Calculated properties

According to HSE06@PBE, In4GaP4As (Cm) (+1% biaxial strain in the (001) plane) (remark: doubtful: the k-mesh, or the interpolation on it, may be too coarse) has a theoretical electronic band gap of 1.2 eV.
At the PBEsol level, TaWSi2 (P4/mmm) shows a theoretical electronic band gap of 0.0 eV.
According to PBEsol+SOC, an isolated sheet of Mo₃S₈Ta has a theoretical electronic band gap of 0.0 eV.
According to GW (G0W0@PBEsol), CaO₂SeTi (P3m1, no. 156) has a theoretical electronic band gap of 1.9 eV.
According to PW91+SOC, Al2PAs (P-4m2) has a theoretical electronic band gap of 1.2 eV.
According to PW91, Al₃GaO₆ (R3, no. 146) (under uniaxial strain of +4.5% in the [0001] direction) has a theoretical electronic band gap of 4.5 eV. Measurements on Al3GaO6 (alloy, R-3c) find a band gap of 7.88 eV (film, XPS energy-loss onset).
According to PBE, AsGa₃P₂ (Imm2, no. 44) (using the In₃P₂As cell parameters) has a theoretical electronic band gap of 0.0 eV.
At the PBE level, Ge₃NiPt₂Ti₃ (I4̄m2, no. 119) (+1.2% (001) biaxial strain) shows a theoretical electronic band gap of 0.7 eV.